Calculated properties

In the lab, NbS2 (3-layer polytype, R3m) shows a highest zone-centre phonon of 450 cm⁻¹ (Raman spectroscopy). Within rev-vdW-DF2, trigonal niobium disulfide (space group P$\bar{3}$m1, #164) (remark: without LO-TO splitting) is found to have a highest-frequency Γ mode without LO–TO splitting of 393 1/cm. A 2D slab of germanium phosphide was studied in LDA, where its calculated lowest direct bandgap equals 1.784 eV.